First-principles data

Al3GaPAs3 (Amm2, no. 38), cadmium substituting for aluminum (next to 4 As), 1 in every 18 substituted by DFT-r2SCAN => calculated widest gap near the Fermi level 1.422 eV, calculated gap between filled and empty levels 0.000 eV
beta′-molybdenum trioxide (P2_1/c, no. 14) by DFT-HSE06 (remark: doubtful) => calculated widest gap near the Fermi level 2.656 eV, calculated gap between filled and empty levels 2.656 eV [expt.: MoO3 (orthorhombic alpha-MoO3, Pnma): band gap = 3.2 eV]
CsRbMgSn (Amm2), Sb substituting for Sn (site 1 of 2), 1 in 8 by DFT-HSE06 => calculated widest gap near the Fermi level 0.207 eV, largest spin moment on one atom 0.043 μB
SnCaP2O8 (C2/m, no. 12), antimony substituting for phosphorus, 1 in every 6 substituted by HISS => calculated widest gap near the Fermi level 5.840 eV, calculated gap between filled and empty levels 5.840 eV
8H-silicon carbide, zinc substituting for silicon (site 4 of 4), x_Zn = 3.12% by DD-r2SCANH (remark: doubtful) => calculated widest gap near the Fermi level 1.433 eV, net spin moment of the cell 0.500 μB, largest spin moment on one atom 0.096 μB [expt.: undoped SiC (8H, P63mc): band gap = 2.86 eV (indirect, exciton gap)]
fergusonite yttrium tantalate (C2/c, no. 15), tellurium substituting for tantalum, 1 in every 4 substituted by HLE16 => calculated widest gap near the Fermi level 1.875 eV, calculated gap between filled and empty levels 0.643 eV [expt.: undoped YTaO4 (C2/c): optical gap = 5.0 eV (single crystal, absorption edge from Tauc plots of polarized transmittance)]
scheelite zirconium germanate, lead substituting for germanium, 1 in every 4 substituted by r2SCANh => calculated widest gap near the Fermi level 4.137 eV, calculated gap between filled and empty levels 4.137 eV
CuK6Si2O8 (P-1, no. 2) by r2SCAN+D3(BJ)-ATM => calculated widest gap near the Fermi level 1.454 eV, calculated gap between filled and empty levels 1.454 eV